alpha-AgF₂ (Pbca) was studied in DFT (r2SCAN), where its volume per atom equals 13.9 Å3/atom. As measured, it has a volume of 13.80 Å³/atom (diffraction).
CuHg₂AsSe₄ (Cmc2₁) was studied in r2SCAN+rVV10, where its volume per atom equals 25.1 Å3/atom.